1. Sc3ZrN3 (I-43m): r2SCAN E_form -1.83 eV atom⁻¹
2. B₂CS (R3m), interstitial hydrogen: the study of a defect (r2SCAN+rVV10, against HSE06's band edges) defect formation energy (DFE) with EF at the center of the band gap, under defect-favoring growth conditions 1.48 eV
3. HfNbGaC (P-3m1): r2SCAN mean atomic volume 15.3 Å³ per atom
4. CaScAs (I4/mmm): r2SCAN (remark: the magnetic order is undecided) site magnetic moment (max.) 0.45 μ_B, volume magnetization μ0M 0.12 T, absolute DOS spin polarization at EF 48 %, min(E_non-FM) − EFM 0.0 meV per magnetic atom
5. LiTbS₂ (R-3m): r2SCAN splitting between the lowest and next conduction bands at the conduction band minimum 3.58 eV, minimum splitting between the top two valence bands near the VBM 0.12 eV, hole effective mass in the lightest direction 0.41 m_e, mh* along the heaviest direction 2.25 m_e, energy separation between the VBM and the opposite-spin valence band edge 0.00 eV, energy separation between the highest and second-highest valence bands at the VBM k-point 0.20 eV
6. AgCd₂AlTe₄ (I-42m): derived from HSE06, and from the study of doping limits (r2SCAN+rVV10, against HSE06's band edges) separation of the n-type and p-type Fermi-level pinning energies 0.79 eV
7. Ti₂Ge (I4/mmm): r2SCAN+rVV10 mass per unit volume 5.77 g/cm^3, E_hull (compound itself excluded from the hull) 24 meV/atom, cohesive energy 5.30 eV atom⁻¹, DOS at EF 0.68 per eV per atom
8. AuInBi (R-3m): r2SCAN+rVV10 E_form -0.14 eV atom⁻¹
9. BiInO₂ (R-3m): r2SCAN+rVV10 mass per unit volume 8.87 g/cm^3, E_hull (compound itself excluded from the hull) 59 meV/atom, cohesive energy 4.11 eV atom⁻¹, DOS at EF 0.13 per eV per atom
10. Ta₂FeAl₃ (P6₃/mmc): r2SCAN average vacancy-set energy 2.35 eV
11. SrAcBi6 (P4/mmm): r2SCAN+rVV10 net magnetic moment μ 0.00 μ_B/atom
12. Au2RhIn (P4/mmm): r2SCAN net magnetic moment μ 0.00 μ_B/atom
13. CaZn₂N₂ (P-3m1): HSE06 valence band complexity factor Nv*K* from HSE06 2.4, mh* in the lightest direction (HSE06) 0.57 m_e, HSE06 hole effective mass along the heaviest direction 1.46 m_e, min[E_VB1(k) − E_VB2(k)] for the top two valence bands near the VBM (HSE06) 0.00 eV, assured hole Fermi surface complexity factor (HSE06) 2.4, assured HSE06 hole DOS effective mass 1.30 m_e
14. Ni2VGa (Fm-3m): r2SCAN mean atomic volume 11.8 Å³ per atom; vs observed: volume 12.23 Å³/atom (diffraction)
15. Hf8RuTe6 (Pmmn): r2SCAN mean atomic volume 25.3 Å³ per atom
16. La24MgTi7O48 (Cm): HSE06 mass per unit volume 5.77 g/cm^3, E_hull (compound itself excluded from the hull) 61 meV/atom
17. Zr₄InN₂ (Cmcm): r2SCAN calculated energy gap 0.00 eV
18. InGaSe₃ (P6₁): r2SCAN+rVV10 mean atomic volume 26.6 Å³ per atom
19. Zr₂ON₂ (C2/m), scandium on the zirconium site: the study of a defect (r2SCAN, against HSE06's band edges) defect formation energy (DFE) with EF at the center of the band gap, under defect-favoring growth conditions 1.28 eV
20. Y₄SnS₂ (Cmcm): r2SCAN E_form -1.60 eV atom⁻¹
21. Li₂Pt₅Si₃ (Cmc2₁), (131) surface: r2SCAN specific surface energy 1.27 J/m2
22. Ti₇S₁₂ (P-1), (001) surface: r2SCAN E_ads(H) from r2SCAN -0.51 eV
23. SrMg₁₇Zn₁₈Se₁₈S₁₈ (P3m1): r2SCANh E_form -1.29 eV atom⁻¹
24. Ni7PdSi8 (P-1), interstitial N: r2SCAN N binding energy (one added atom) -1.42 eV, relaxation volume of one N interstitial 8.8 Å^3, change in the cell's net magnetic moment due to a single nitrogen interstitial 0.00 μ_B